First-principles data

crystal & symmetry & system & theory & remark & result & measured \\
\hline
V6WSi & #200 & - & r2SCAN meta-GGA & - & cell parameter a 4.758 Å; mass density 7.978 g/cm3; average nearest-neighbor distance ⟨d_NN⟩ 2.440 Å & - \\
BiGaSe2Te & #160 & P = 8 GPa & r2SCAN+D3(BJ) & - & cell parameter a 3.861 Å; lattice parameter c 54.25 Å; mass density 8.025 g/cm3; average nearest-neighbor distance ⟨d_NN⟩ 2.741 Å; Bi-site bond length averaged over the 6 nearest neighbours 2.911 Å & - \\
CsCl-type TaRu & - & P = 4.5 GPa & r2SCAN meta-GGA & - & cell parameter a 3.142 Å; mass density 15.10 g/cm3; average nearest-neighbor distance ⟨d_NN⟩ 2.721 Å; shortest Ta–neighbor distance in the first coordination shell 2.721 Å; maximum distance from Ta to its first-shell neighbors 2.721 Å; change in cell volume -1.609 % & TaRu (L1_0, P4/mmm) at ambient pressure: density = 14.83 g/cm³; TaRu (Pm-3m) at ambient pressure: a = 3.187 Å (diffraction) \\
AuIn2SnBi & #156 & - & r2SCAN meta-GGA & - & cell parameter a 4.544 Å; lattice parameter c 7.665 Å; mass density 9.141 g/cm3; average nearest-neighbor distance ⟨d_NN⟩ 2.875 Å; shortest Sn–neighbor distance in the first coordination shell 2.960 Å; maximum distance from Sn to its first-shell neighbors 3.292 Å & - \\
La4SnSe3 & I4/mmm & -1.5% uniaxial strain along [110] & r2SCAN meta-GGA & - & cell parameter a 6.224 Å; lattice parameter c 12.49 Å; mass density 6.256 g/cm3; average nearest-neighbor distance ⟨d_NN⟩ 3.099 Å; shortest La–neighbor distance in the first coordination shell 3.077 Å; maximum distance from La to its first-shell neighbors 3.168 Å & - \\
La2Fe17 & #166 & (0001) biaxial strain, ε = -1% & DFT (PBEsol) & - & cell parameter a 8.272 Å; lattice parameter c 12.29 Å; mass density 8.392 g/cm3; average nearest-neighbor distance ⟨d_NN⟩ 2.431 Å; shortest Fe–neighbor distance in the first coordination shell 2.310 Å; maximum distance from Fe to its first-shell neighbors 2.649 Å & - \\
ZrSnSe2S2 & #81 & - & r2SCAN meta-GGA & - & cell parameter a 5.943 Å; lattice parameter c 10.65 Å; mass density 3.813 g/cm3; average nearest-neighbor distance ⟨d_NN⟩ 2.466 Å; shortest Se–neighbor distance in the first coordination shell 2.543 Å; maximum distance from Se to its first-shell neighbors 2.551 Å & - \\
Cu7Si2 & #164 & P = 3 GPa & r2SCAN meta-GGA & - & cell parameter a 4.014 Å; lattice parameter c 7.397 Å; mass density 8.061 g/cm3; average nearest-neighbor distance ⟨d_NN⟩ 2.421 Å; shortest Cu–neighbor distance in the first coordination shell 2.391 Å; maximum distance from Cu to its first-shell neighbors 2.872 Å & - \\
α-PbO2-type SnO2 & Pbcn & -3% biaxial strain in the (100) plane & r2SCAN meta-GGA & - & cell parameter a 4.903 Å; b-axis length 5.580 Å; lattice parameter c 5.091 Å; mass density 7.187 g/cm3; average nearest-neighbor distance ⟨d_NN⟩ 2.020 Å; shortest Sn–neighbor distance in the first coordination shell 2.020 Å & SnO2 (Pbcn): a = 4.714, b = 5.727, c = 5.214 Å (powder, X-ray diffraction, on the paper's own axes); unstrained SnO2 (cassiterite, P42/mnm): density = 6.9 g/cm³ (specific gravity) \\
C6H2F4O2 & #14 & (010) biaxial strain, ε = +3% & r2SCAN+D3(BJ) & doubtful & cell parameter a 6.740 Å; b-axis length 4.540 Å; lattice parameter c 10.27 Å; shortest F–neighbor distance in the first coordination shell 1.338 Å; maximum distance from F to its first-shell neighbors 1.341 Å & - \\
CrOs3 & Pmmn & - & r2SCAN meta-GGA & - & cell parameter a 4.257 Å; b-axis length 5.396 Å; lattice parameter c 4.679 Å; mass density 19.24 g/cm3; average nearest-neighbor distance ⟨d_NN⟩ 2.623 Å & - \\
Al2B3As3Sb2 & #44 & - & r2SCAN meta-GGA & - & cell parameter a 3.709 Å; b-axis length 3.759 Å; lattice parameter c 27.56 Å; mass density 4.795 g/cm3; average nearest-neighbor distance ⟨d_NN⟩ 2.248 Å; shortest Al–neighbor distance in the first coordination shell 2.411 Å & - \\
cubic LaAlO3 & Pm-3m & - & r2SCAN meta-GGA & - & cell parameter a 3.784 Å; mass density 6.556 g/cm3; average nearest-neighbor distance ⟨d_NN⟩ 2.049 Å & a = 3.792 Å (cubic, cubic cell); LaAlO3 (rhombohedral perovskite, R-3c): density = 6.51 g/cm³ \\
KLaHf2O6 & #38 & - & DFT (PBEsol) & - & cell parameter a 8.221 Å; b-axis length 5.746 Å; lattice parameter c 5.772 Å; mass density 7.686 g/cm3; average nearest-neighbor distance ⟨d_NN⟩ 2.177 Å; shortest K–neighbor distance in the first coordination shell 2.856 Å & - \\
Ti3Co2Cu & #123 & - & r2SCAN meta-GGA & - & cell parameter a 2.969 Å; lattice parameter c 9.048 Å; mass density 6.766 g/cm3; average nearest-neighbor distance ⟨d_NN⟩ 2.571 Å; shortest Co–neighbor distance in the first coordination shell 2.553 Å; maximum distance from Co to its first-shell neighbors 2.564 Å & - \\
Ti2SnS3Se3 & #156 & -0.5% [1-100] uniaxial strain & r2SCAN+rVV10 & - & cell parameter a 3.557 Å; lattice parameter c 17.99 Å; mass density 4.597 g/cm3; average nearest-neighbor distance ⟨d_NN⟩ 2.524 Å; shortest Se–neighbor distance in the first coordination shell 2.551 Å; maximum distance from Se to its first-shell neighbors 2.583 Å & - \\
indium(III) oxide & #12 & P = 10 GPa & r2SCAN meta-GGA & - & cell parameter a 13.41 Å; b-axis length 3.259 Å; lattice parameter c 8.191 Å; mass density 7.873 g/cm3; average nearest-neighbor distance ⟨d_NN⟩ 2.111 Å; shortest O–neighbor distance in the first coordination shell 2.047 Å & In2O3 (cubic, Ia-3) at ambient pressure: density = 7040 kg/m³ \\
Ca2InGaN2 & P4mm & - & r2SCAN meta-GGA & - & cell parameter a 3.619 Å; lattice parameter c 7.849 Å; mass density 4.729 g/cm3; average nearest-neighbor distance ⟨d_NN⟩ 2.104 Å & - \\
orthorhombic ZnSiN2 & Pna21 & - & HSE06 hybrid DFT & - & cell parameter a 5.240 Å; b-axis length 6.267 Å; lattice parameter c 5.022 Å; mass density 4.893 g/cm3; average nearest-neighbor distance ⟨d_NN⟩ 1.812 Å; shortest N–neighbor distance in the first coordination shell 1.732 Å & a = 5.246, b = 6.28, c = 5.022 Å (powder XRD, on the paper's own axes) \\
yttrium oxyiodide & #166 & (0001) biaxial strain, ε = +1.2% & r2SCAN+D3(BJ) & - & cell parameter a 3.950 Å; lattice parameter c 31.81 Å; mass density 5.372 g/cm3; average nearest-neighbor distance ⟨d_NN⟩ 2.531 Å; shortest I–neighbor distance in the first coordination shell 3.135 Å; maximum distance from I to its first-shell neighbors 3.135 Å & - \\
In3GaAs3P & P4/mmm & +2.4% biaxial strain in the (001) plane & r2SCAN meta-GGA & - & cell parameter a 4.031 Å; lattice parameter c 10.97 Å; mass density 6.240 g/cm3; average nearest-neighbor distance ⟨d_NN⟩ 2.699 Å; shortest As–neighbor distance in the first coordination shell 2.613 Å; maximum distance from As to its first-shell neighbors 2.873 Å & - \\
C10H20MgO12 & P-1 & at 0.5 GPa & r2SCAN+D3(BJ) & - & cell parameter a 5.303 Å; b-axis length 6.352 Å; lattice parameter c 11.26 Å; mass density 1.690 g/cm3; average nearest-neighbor distance ⟨d_NN⟩ 1.114 Å; shortest H–neighbor distance in the first coordination shell 0.970 Å & C10H20MgO12 (P-1): a = 5.568, b = 6.366, c = 11.62 Å (296 K, X-ray diffraction, on the paper's own axes) \\
ScFeC2 & Amm2 & -0.8% biaxial strain in the (001) plane & DFT (PBEsol) & - & cell parameter a 3.165 Å; b-axis length 4.424 Å; lattice parameter c 5.814 Å; mass density 5.092 g/cm3; average nearest-neighbor distance ⟨d_NN⟩ 1.772 Å; shortest Sc–neighbor distance in the first coordination shell 2.436 Å & - \\
In3PAs2 & #44 & (001) biaxial strain, ε = +1.6% & r2SCAN meta-GGA & - & cell parameter a 4.341 Å; b-axis length 13.02 Å; lattice parameter c 5.929 Å; mass density 5.205 g/cm3; average nearest-neighbor distance ⟨d_NN⟩ 2.601 Å; shortest P–neighbor distance in the first coordination shell 2.573 Å & - \\
yttrium scandate & #31 & - & HSE06 hybrid DFT & - & cell parameter a 3.155 Å; b-axis length 6.049 Å; lattice parameter c 12.17 Å; mass density 5.202 g/cm3; average nearest-neighbor distance ⟨d_NN⟩ 2.166 Å & YScO3 (perovskite, Pnma): density = 4.931 g/cm³ (from unit-cell volume) \\
BaCaAl4Se4Te4 & #21 & +1.5% [010] uniaxial strain & r2SCAN meta-GGA & - & cell parameter a 6.496 Å; b-axis length 11.83 Å; lattice parameter c 11.43 Å; mass density 4.203 g/cm3; average nearest-neighbor distance ⟨d_NN⟩ 2.601 Å; shortest Al–neighbor distance in the first coordination shell 2.384 Å & - \\
PtS2O6F2 & P-3 & - & r2SCAN+rVV10 & - & cell parameter a 4.974 Å; lattice parameter c 6.893 Å; mass density 4.421 g/cm3; average nearest-neighbor distance ⟨d_NN⟩ 1.542 Å & - \\
C2H4O2SSe & #7 & - & HSE06+D3 & - & cell parameter a 5.693 Å; b-axis length 5.405 Å; lattice parameter c 8.842 Å; mass density 2.380 g/cm3; average nearest-neighbor distance ⟨d_NN⟩ 1.278 Å; angle β between the conventional lattice vectors a and c 118.7 ° & a = 5.62, b = 5.429 Å (single crystal, 173 K, single-crystal X-ray diffraction, on the paper's own axes) \\
MnPtNi2 & #123 & - & DFT (PBEsol) & - & cell parameter a 3.646 Å; lattice parameter c 3.640 Å; mass density 12.61 g/cm3; average nearest-neighbor distance ⟨d_NN⟩ 2.576 Å & - \\
In3Ga2P2As3 & #44 & (010) biaxial strain, ε = -1.2% & HSE06 hybrid DFT & - & cell parameter a 4.072 Å; b-axis length 4.177 Å; lattice parameter c 29.02 Å; mass density 5.186 g/cm3; average nearest-neighbor distance ⟨d_NN⟩ 2.495 Å; shortest P–neighbor distance in the first coordination shell 2.405 Å & - \\
MoRh6Sn & #123 & (001) biaxial strain, ε = +2% & r2SCAN meta-GGA & - & cell parameter a 3.951 Å; lattice parameter c 7.635 Å; mass density 11.59 g/cm3; average nearest-neighbor distance ⟨d_NN⟩ 2.708 Å; shortest Mo–neighbor distance in the first coordination shell 2.680 Å; maximum distance from Mo to its first-shell neighbors 2.794 Å & - \\
C4H12I4N2 & P-1 & at 3 GPa & HSE06+D3 & - & cell parameter a 6.295 Å; b-axis length 7.112 Å; lattice parameter c 7.787 Å; mass density 3.602 g/cm3; average nearest-neighbor distance ⟨d_NN⟩ 1.356 Å; shortest H–neighbor distance in the first coordination shell 1.030 Å & C4H12I4N2 (P-1): a = 6.515, b = 7.495, c = 8.13 Å (single crystal, 295 K, single-crystal X-ray diffraction, on the paper's own axes) \\